Simulation summary

Within OFR2, Hf4Ni4BiSb3 (Fmm2) (remark: doubtful: it includes the strain energy of another functional's geometry) is found to have a formation energy per atom of -0.44 eV/atom. Within LDA, monoclinic BiSbTe₃ (#9) (remark: doubtful: it includes the strain energy of another functional's geometry) is found to have a formation energy per atom of -0.04 eV/atom. C10H4Sb2S2 (P21/c) was studied in r2SCAN+D4, where its formation energy per atom equals 0.41 eV/atom. cubic YB₁₂ (#225) was studied in r2SCAN-L, where its formation energy per atom equals -0.26 eV/atom. trigonal Mg₄BC (#164) (P-3m1 chemical order, 100% hetero-pairs) was studied in PBEsol+D3 (remark: doubtful: it includes the strain energy of another functional's geometry), where its formation energy per atom equals 0.05 eV/atom. Within r2SCAN+rVV10, orthorhombic TiNi₃Au₂ (#65) is found to have a formation energy per atom of -0.24 eV/atom. Within PBEsol, CoNi4Ru2Si4 (P3m1) is found to have a formation energy per atom of -0.42 eV/atom. Within PBEsol, Ca4TiRuO8 (Cmmm) is found to have a formation energy per atom of -2.70 eV/atom. Within PBEsol, CaUO4 (R-3m) is found to have a formation energy per atom of -3.28 eV/atom. As measured, it has a formation enthalpy of -2002 kJ/mol. Within HSE06+D3(BJ), 3R-NbS₂ is found to have a formation energy per atom of -1.26 eV/atom. Experiment gives NbS2 (phase not stated) a formation enthalpy of -356 kJ/mol (298.15 K). Zr2MoSi2 (C2/m) was studied in r2SCAN, where its formation energy per atom equals -0.75 eV/atom. Within SevenNet-0+D3(BJ) (machine-learned potential), rhombohedral ordered GaTe₀.₂₅Se₀.₇₅ (#160) is found to have a formation energy per atom of -0.52 eV/atom. Within PBEsol, tetragonal IrCoSi (#129) is found to have a formation energy per atom of -0.46 eV/atom. Within r2SCAN, tetragonal FeCoIn (#107) is found to have a formation energy per atom of 0.08 eV/atom. Within LDA, monoclinic C₄Te₆ (#14) (remark: doubtful: it includes the strain energy of another functional's geometry) is found to have a formation energy per atom of 1.00 eV/atom. Within LDA, orthorhombic In₃Sn₅ (#47) is found to have a formation energy per atom of 0.01 eV/atom.